Computed values

crystal; space group; case; experiment; theory; remark; result
Th₂Al; -; film with its surfaces parallel to the (101) planes, about 11 Å thick; -; PBEsol; -; work function 3.31 eV
ordered Zr₀.₅Ti₀.₅N; Pmmn; -; -; revPBE; doubtful: it includes the strain energy of another functional's geometry; formation energy -1.67 eV per atom
In2CO; R3m; neutral O interstitial, 28-atom cell; -; r²SCAN+D3(BJ)-ATM; -; density of states within about 0.4 eV of the Fermi level 0.169 states/eV per atom
HfTiSi4; F222; neutral Hf vacancy, 36-atom cell; -; PBEsol; -; density of states within about 0.4 eV of the Fermi level 0.403 states/eV per atom
ScYAlN₃; Cc; -; -; PBEsol; -; computed band gap 2.24 eV
AlIn₃P₂AsSb; Cm; -; -; PBE; -; computed band gap 0.00 eV
ZrTi₂N₃; P3̄m1; neutral v_N center (next to 3 Ti and 3 Zr), 24-atom cell; -; revPBE; -; density of states within about 0.4 eV of the Fermi level 0.423 states/eV per atom
SnGeSeTe; Pm; freestanding sheet, 1 layer; -; HSE06@PBE; doubtful; ionization potential 4.13 eV
alpha-Si3N4; P31c; neutral Si interstitial, 28-atom cell; undoped Si3N4 (P31c): optical gap 5.6 eV (powder, diffuse reflectance edge); HSE06@PBE; -; "computed widest gap near the Fermi level 2.163 eV; computed gap between filled and empty levels 1.726 eV"
HfSnSe₂Te₂; Pm; freestanding sheet, 1 layer; -; rev-vdW-DF2; doubtful; work function 5.56 eV
AlN; F-43m; Zn substituting for Al, 3.7% Zn; -; PBE; -; "lattice constant a 4.410 Å; mean distance from the doped site to its 4 nearest neighbours 2.024 Å; change in volume per atom 0.607 %"
Cu2Sb-type MnAlGe; P4/nmm; (001) face, 17.5 Å film; -; PW91; -; net magnetic moment 0.68 μB per atom